DFT results

orthorhombic ZrNbMn (Imma), +0.8% uniaxial strain along [001]
functional: DFT (PBE)
electronic density of states near the Fermi level (within about 0.2 eV): 0.874 states/eV per atom
spin polarization near the Fermi level: 12.93 %
maximum local spin moment: 0.507 μB
E_strain: 0.322 meV per atom
uniaxial stress (tension positive): 0.849 GPa

rhombohedral ordered LiTa0.5Nb0.5O3 (R3), +2.25% shear strain between [11-20] and [0001]
functional: DFT-LDA
electron band mass: 1.05 mₑ

tetragonal ordered Ge0.5Si0.5O2 (I-4m2)
functional: DFT (PBEsol)
theoretical density: 4.758 g/cm3
mean nearest-neighbour (NN) spacing: 1.797 Å
cell parameter a: 3.604 Å
lattice constant c: 8.852 Å
mean distance between the germanium site and the 6 closest atoms: 1.873 Å

orthorhombic HfVO4 (Pmn21)
functional: MACE-MPA-0 (machine-learned potential)
remark: without LO-TO splitting
highest-frequency Γ mode without LO–TO splitting: 630 cm^-1

delta3-molybdenum mononitride, -2% uniaxial strain along [0001]
functional: DFT (PBE)
electronic density of states near the Fermi level (within about 0.4 eV): 0.392 states/eV per atom
uniaxial stress (tension positive): -11.49 GPa

rhombohedral ordered Ge2.5Si0.5N4 (R-3m), +2.25% biaxial strain in the (11-20) plane, other dimensions held
functional: HSE06@PBE
calculated direct band gap: 2.654 eV

barringerite (diiron phosphide)
functional: WC
remark: doubtful: it includes the strain energy of another functional's geometry
formation energy: -0.52 eV/atom
observed: formation enthalpy = -160.3 kJ/mol (298 K, relative to white phosphorus)

AuInCl4 (C2/m), at 2 GPa
functional: PBE+D3(BJ)
remark: doubtful
minimum first-shell coordination distance d_min of Au: 2.681 Å
longest Au bond length in the first coordination shell: 2.681 Å

orthorhombic AgFeZrO4 (Pnma)
functional: PBE+U
maximum local spin moment: 4.300 μB

tetragonal FeCo2Ni (P4/mmm), +2% uniaxial strain along [100], other dimensions held
functional: DFT-LDA
mean nearest-neighbour (NN) spacing: 2.430 Å
minimum first-shell coordination distance d_min of Fe: 2.430 Å
longest Fe bond length in the first coordination shell: 2.456 Å

fcc metallic rhodium
functional: DFT (PBE)
elastic stiffness constant C44: 186.4 GPa
ν (Hill average): 0.251
isotropic aggregate V_P: 6.173 km/s
transverse wave speed c_T in a polycrystalline solid: 3.560 km/s
θ_D from elastic constants: 488.6 K
observed: C44 = 184.1 GPa (single crystal, 300 K), Poisson's ratio = 0.27, longitudinal speed of sound = 6190 m/s (fcc, 293 K), transverse speed of sound = 3470 m/s, or 3.47 km/s, Debye temperature = 480 K (low-temperature value)

CuAu-ordered Ga0.5Al0.5As, +3% uniaxial strain along [100]
functional: HSE06@PBE
calculated energy band gap: 1.54 eV

orthorhombic ordered Hf0.75Ti0.25O2 (Amm2)
functional: BLYP
calculated energy band gap: 2.64 eV

monoclinic HfNb3Si4 (Pm), +1.2% uniaxial strain along [100]
functional: DFT (PBE)
volume: 16.0 Å3/atom

rhombohedral nickel(II) telluride (NiTe) (R3m)
functional: optB86b-vdW
volume: 19.1 Å3/atom
observed: NiTe (P63/mmc): volume = 18.15 Å³/atom (diffraction)

Sn2O3 (P21/c)
functional: DFT (PBEsol)
directional harmonic mean hole mass ⟨1/m_h*⟩⁻¹: 1.576 mₑ

tetragonal TaMoN2 (P4/mmm)
functional: DFT-LDA
lowest optical phonon frequency at Γ (imaginary shown as negative): -330.1 cm^-1

orthorhombic W5Co (Cmmm), at 7.5 GPa
functional: RPBE
electronic density of states near the Fermi level (within about 0.2 eV): 0.825 states/eV per atom
spin polarization near the Fermi level: -12.90 %
maximum local spin moment: 1.504 μB

trigonal Mo2WO9 (P-3m1), at 2.5 GPa
functional: DFT (PBEsol)
cell parameter a: 5.345 Å
lattice constant c: 6.543 Å
theoretical density: 5.332 g/cm3
mean nearest-neighbour (NN) spacing: 1.888 Å
minimum first-shell coordination distance d_min of W: 1.893 Å
longest W bond length in the first coordination shell: 1.893 Å

hexagonal ordered In0.5Al0.5Sn2O (P-6m2)
functional: SevenNet-0 (machine-learned potential)
remark: without LO-TO splitting
highest-frequency Γ mode without LO–TO splitting: 398 cm^-1

cubic ordered Mg0.5Cd0.5Al2O4 (F-43m), +3% biaxial strain in the (001) plane
functional: HSE06@PBE
calculated energy band gap: 4.85 eV

K2Li8TaNbO10 (P1), -0.8% biaxial strain in the (010) plane
functional: optB86b-vdW
remark: doubtful
electron band mass: 6.44 mₑ

monoclinic Co3Cu2 (C2/m), +1.6% biaxial strain in the (100) plane, other dimensions held
functional: DFT (PBEsol)
remark: doubtful
E_strain: 6.123 meV per atom

Hf4VCN4 (R3m), on the lattice of Hf4ZrCN4
functional: TPSS
electronic density of states near the Fermi level (within about 0.2 eV): 0.486 states/eV per atom
spin polarization near the Fermi level: 45.59 %
maximum local spin moment: 1.639 μB

hcp rhenium (P63/mmc), -0.8% uniaxial strain along [1-100]
functional: EAM (force field)
volume: 14.7 Å3/atom
observed: unstrained Re (P63/mmc): volume = 14.71 Å³/atom (diffraction)

orthorhombic ordered Ga0.5Al0.5P0.75As0.25 (Amm2), -2.4% uniaxial strain along [010]
functional: DFT-LDA
volume: 20.2 Å3/atom

trigonal Mn2BiBr (P3m1)
functional: r2SCAN meta-GGA
maximum local spin moment: 4.329 μB

trigonal TaZrCN (P3m1), +2.4% uniaxial strain along [1-100], other dimensions held
functional: WC
electronic density of states near the Fermi level (within about 0.2 eV): 0.732 states/eV per atom
avg. Fermi velocity v_F: 2.919 10⁵ m/s

cubic ordered In0.75Ga0.25P (P-43m), on the lattice of In3GaAs4
functional: PBE0
calculated energy band gap: 1.71 eV
observed: In0.75Ga0.25P (P63mc): band gap = 1.6 eV (nanostructure, 10 K, photoluminescence assigned to band-to-band emission)

Bi2Se2Te, isolated sheet, -0.8% biaxial strain in its plane
functional: RPBE+D3
CBM depth below vacuum: 4.60 eV

CdZnSe2 (P3m1)
functional: DFT (PBEsol)
calculated energy band gap: 0.61 eV
observed: CdZnSe2 (alloy, F-43m): band gap = 2.1 eV (experimental value quoted from Adachi's 2009 compilation)

monoclinic ordered InSe0.25S0.75 (Pm)
functional: DFT (PBEsol)
cell parameter a: 4.395 Å
lattice constant b: 3.985 Å
lattice constant c: 10.77 Å
theoretical density: 5.587 g/cm3
mean nearest-neighbour (NN) spacing: 2.539 Å
interaxial angle β in the conventional cell: 90.30 degrees